Crystal & Symmetry & System & Functional & Remark & Result & experiment \\
\hline
ZrAl2Si2 & No. 164 & - & LDA & - & formation energy -0.27 eV/atom & - \\
Hf2NbIn & No. 123 & - & WC & doubtful: it includes the strain energy of another functional's geometry & formation energy -0.15 eV/atom & - \\
RbAuH2I4 & No. 23 & - & GGA-PBEsol & - & hole effective mass mh* harmonically averaged over directions 0.980 m0; Voigt–Reuss–Hill shear modulus 5.20 GPa; E_Hill 13.47 GPa; isotropic Poisson ratio (VRH) 0.296; polycrystalline longitudinal sound velocity 1.887 km s⁻¹ & - \\
BaLaAgS3 & No. 63 & - & GGA-PBEsol & - & CBM effective mass 0.87 m0 & - \\
CaAg3Al2 & Cmmm & - & GGA-PBEsol & - & electron-phonon resistivity at 300 K 11.6 micro-ohm cm & - \\
SrCd4Se2S3 & No. 71 & - & r²SCAN & - & minimum optical phonon frequency ω_min at the Γ point (imaginary modes negative) -76.20 cm^-1 & - \\
beta-TaNO & P21/c & - & GGA-PBEsol & - & minimum optical phonon frequency ω_min at the Γ point (imaginary modes negative) 130.6 cm^-1; mean clamped-ion dielectric constant 8.876; directionally averaged long-wavelength refractive index 2.979 & - \\
ordered Sn0.125Ge0.125Si0.75 & No. 25 & P = 4 GPa & HSE & - & calculated Eg 0.69 eV & - \\
MnGaF6 & No. 148 & - & r²SCAN & - & density ρ 4.092 g/cm³; mean nearest-neighbour distance 1.894 Å; lattice parameter a 5.033 Å; lattice parameter c 13.24 Å; mean distance between the manganese site and the 6 closest atoms 1.925 Å & - \\
AgAlS2 & No. 166 & uniaxial [1-100] strain of -3.6%, laterally clamped & r2SCAN50 & - & calculated direct band gap 5.521 eV & unstrained AgAlS2 (I-42d): band gap 3.13 eV (single crystal, room-temperature gap) \\
CsRbTe & No. 129 & - & RS-DDH & - & calculated Eg 3.55 eV & - \\
InGe2SbSe5 & No. 156 & - & LDA & doubtful: it includes the strain energy of another functional's geometry & formation energy -0.26 eV/atom & - \\